{"compound": "Na₂SO₃", "space_group": "P-3, #147", "method": "r²SCAN0", "theoretical widest gap near the Fermi level [eV]": 7.475, "theoretical gap between filled and empty levels [eV]": 7.475}
{"compound": "InAl4P2As3", "space_group": "I-4m2", "system": "neutral Al-on-As antisite (next to 4 Al), 30-atom cell", "method": "DD-r²SCANH", "remark": "doubtful", "theoretical widest gap near the Fermi level [eV]": 0.601}
{"compound": "InGa3As4", "space_group": "Pm", "system": "Te substituting for As (site 3 of 4), 1 in 16", "method": "DFT-HSE06", "theoretical widest gap near the Fermi level [eV]": 0.613, "theoretical gap between filled and empty levels [eV]": 0.000, "experiment": "In0.25Ga0.75As (alloy, F-43m): band gap = 1.18 eV (film, strained on GaAs, optical measurement)"}
{"compound": "TiS₃", "space_group": "P2₁/m, #11", "system": "Hf_{Ti}, 1/8 substitution", "method": "rev-vdW-DF2", "theoretical widest gap near the Fermi level [eV]": 0.336, "theoretical gap between filled and empty levels [eV]": 0.336, "experiment": "undoped TiS3 (P21/m): band gap = 1.3 eV"}
{"compound": "InGa₃Te₃S", "space_group": "P3m1, #156", "system": "Teᵢ⁰, supercell of 32 atoms", "method": "DFT (LDA)", "theoretical widest gap near the Fermi level [eV]": 0.390, "theoretical gap between filled and empty levels [eV]": 0.390}
{"compound": "Y3Sc4InN8", "space_group": "R3m", "method": "r²SCAN+D3(BJ)", "theoretical widest gap near the Fermi level [eV]": 0.664, "theoretical gap between filled and empty levels [eV]": 0.664}
{"compound": "monoclinic MgWO₄", "system": "Re_{Mg}, 1/4 substitution", "method": "DFT-r2SCAN", "theoretical widest gap near the Fermi level [eV]": 2.248, "theoretical gap between filled and empty levels [eV]": 0.069, "experiment": "undoped MgWO4 (wolframite, P2/c): band gap = 4.06 eV (direct, optical absorption)"}
{"compound": "AgNCO", "space_group": "R-3, #148", "system": "P_{N}, 1/6 substitution", "method": "DFT-HSE06", "theoretical widest gap near the Fermi level [eV]": 2.035, "theoretical gap between filled and empty levels [eV]": 2.035}
{"compound": "Ag₉BS₆", "space_group": "P1, #1", "method": "r²SCANh", "theoretical widest gap near the Fermi level [eV]": 1.235, "theoretical gap between filled and empty levels [eV]": 1.235}
{"compound": "Cd3HgZn2Te6", "space_group": "P1", "system": "neutral Te vacancy (site 2 of 6), 36-atom cell", "method": "DFT-HSE06", "theoretical widest gap near the Fermi level [eV]": 1.627, "theoretical gap between filled and empty levels [eV]": 1.627}
{"compound": "ZnIn₂SiO₆", "space_group": "R-3, #148", "system": "Fe_{Si}, 1/4 substitution", "method": "DFT-HSE06", "remark": "doubtful", "theoretical widest gap near the Fermi level [eV]": 3.214}
{"compound": "BiGaO3", "space_group": "Pcca", "method": "DFT-HSE06", "theoretical widest gap near the Fermi level [eV]": 3.109, "theoretical gap between filled and empty levels [eV]": 3.109}
{"compound": "SrCuAs", "space_group": "P63/mmc", "method": "DFT-HSE06", "theoretical widest gap near the Fermi level [eV]": 0.717, "theoretical gap between filled and empty levels [eV]": 0.717}
{"compound": "Rb₄MnBr₆", "space_group": "R-3c, #167", "method": "HISS", "theoretical widest gap near the Fermi level [eV]": 5.042, "theoretical gap between filled and empty levels [eV]": 5.042, "largest spin moment on one atom [μB]": 4.722}
{"compound": "In₉Ga₃SbSe₁₁", "space_group": "Cm, #8", "system": "small pair separation", "method": "vdW-DF2", "theoretical widest gap near the Fermi level [eV]": 0.295, "theoretical gap between filled and empty levels [eV]": 0.295}
{"compound": "Al₅P₂Sb₃", "space_group": "Imm2, #44", "method": "rMGGAC", "theoretical widest gap near the Fermi level [eV]": 1.105, "theoretical gap between filled and empty levels [eV]": 1.105}
{"compound": "pyrite-type SiN₂", "system": "Pt_{Si}, 1/8 substitution", "method": "DD-RSH-CAM", "theoretical widest gap near the Fermi level [eV]": 5.497, "theoretical gap between filled and empty levels [eV]": 5.497}
{"compound": "In3GaN4", "space_group": "Cm", "system": "neutral N vacancy (site 3 of 8), 32-atom cell", "method": "DFT-PBEsol", "theoretical widest gap near the Fermi level [eV]": 0.767, "theoretical gap between filled and empty levels [eV]": 0.000}
{"compound": "MoO₃-II", "space_group": "P2₁/m, #11", "method": "DFT (LDA)", "theoretical widest gap near the Fermi level [eV]": 1.924, "theoretical gap between filled and empty levels [eV]": 1.924, "experiment": "MoO3 (orthorhombic alpha-MoO3, Pnma): band gap = 3.2 eV"}
{"compound": "Cs₂ZrCl₄Br₂", "space_group": "C2/m, #12", "method": "TASK", "theoretical widest gap near the Fermi level [eV]": 4.272, "theoretical gap between filled and empty levels [eV]": 4.272}
{"compound": "Ga₃AlP₂As₂", "space_group": "Amm2, #38", "system": "Ge_{As}, 1/8 substitution", "method": "DFT-HSE06", "theoretical widest gap near the Fermi level [eV]": 1.333, "theoretical gap between filled and empty levels [eV]": 0.000}
{"compound": "scheelite-type YVO₄", "system": "Au_{V}, 1/4 substitution", "method": "GW (G0W0@r²SCAN)", "remark": "doubtful", "theoretical widest gap near the Fermi level [eV]": 1.182, "experiment": "undoped YVO4 (zircon, I41/amd): band gap = 3.8 eV (single crystal, optical absorption and reflectance)"}
{"compound": "GaAl₃As₄", "space_group": "I-42m, #121", "system": "Zn_{Al} (site 1 of 2), 1/15 substitution", "method": "mTASK", "theoretical widest gap near the Fermi level [eV]": 2.600, "theoretical gap between filled and empty levels [eV]": 0.000, "experiment": "undoped Ga0.25Al0.75As (alloy, F-43m): band gap = 2.0 eV (300 K, indirect, Schottky barrier photoresponse)"}
{"compound": "sulvanite-type Cu₃VTe₄", "space_group": "P-43m, #215", "system": "Zn_{Cu}, 1/12 substitution", "method": "DD-r²SCANH", "theoretical widest gap near the Fermi level [eV]": 0.416, "theoretical gap between filled and empty levels [eV]": 0.416, "net spin moment of the cell [μB]": 1, "largest spin moment on one atom [μB]": 1.285}
{"compound": "MnP₄", "space_group": "Cc, #9", "system": "As_{P} (site 8 of 8), 1/32 substitution", "method": "DFT-HSE06", "theoretical widest gap near the Fermi level [eV]": 1.700, "theoretical gap between filled and empty levels [eV]": 1.700, "experiment": "undoped MnP4 (monoclinic 8-layer (8L), C2/c): band gap = 0.28 eV (single crystal, thermal gap, twice the resistivity activation energy, resistivity vs temperature)"}
{"compound": "Ba2BiTaO6", "space_group": "R-3", "system": "Zn substituting for Bi, 1 in 4", "method": "DFT-r2SCAN", "theoretical widest gap near the Fermi level [eV]": 2.817, "theoretical gap between filled and empty levels [eV]": 0.000, "experiment": "Ba2BiTaO6 (R-3): band gap = 3.2 eV (film, 40 nm, optical absorption)"}
{"compound": "Na₃GaI₄", "space_group": "I4/mmm, #139", "system": "Na_{Ga}⁰, supercell of 32 atoms", "method": "DFT-HSE06", "theoretical widest gap near the Fermi level [eV]": 2.797, "theoretical gap between filled and empty levels [eV]": 2.797}
{"compound": "CaAlB3O7", "space_group": "Cmme", "system": "neutral O vacancy (site 2 of 3), 48-atom cell", "method": "GW (G0W0@r²SCAN)", "theoretical widest gap near the Fermi level [eV]": 6.187, "theoretical gap between filled and empty levels [eV]": 6.187}
{"compound": "InAl₂As₂Sb", "space_group": "Pm, #6", "system": "Ga_{In} (next to 3 As and 1 Sb), 1/4 substitution", "method": "DFT-HSE06", "theoretical widest gap near the Fermi level [eV]": 0.899, "theoretical gap between filled and empty levels [eV]": 0.899}
{"compound": "RhGaSe₃", "system": "Zn_{Ga} in a sheet, 1/4 substitution", "method": "r²SCAN+D3(BJ)", "remark": "doubtful: the moment doesn't fit the electron count, so bands are partly filled on this k-mesh", "theoretical widest gap near the Fermi level [eV]": 0.947, "theoretical gap between filled and empty levels [eV]": 0.000}
{"compound": "MgZnTe2", "space_group": "Pnma", "system": "neutral Zn vacancy, 32-atom cell", "method": "DFT-HSE06", "remark": "doubtful: the moment doesn't fit the electron count, so bands are partly filled on this k-mesh", "theoretical widest gap near the Fermi level [eV]": 2.172, "theoretical gap between filled and empty levels [eV]": 0.000, "net spin moment of the cell [μB]": 1, "largest spin moment on one atom [μB]": 0.502}
{"compound": "Na2PtS2", "space_group": "Cmc21", "system": "Cl substituting for S (7-fold site), 1 in 12", "method": "DD-RSH-CAM", "remark": "doubtful: a hybrid seldom loses a moment, so this one has probably kept a false state from its start", "theoretical widest gap near the Fermi level [eV]": 2.012, "theoretical gap between filled and empty levels [eV]": 0.000, "net spin moment of the cell [μB]": 0.000, "largest spin moment on one atom [μB]": 0.000}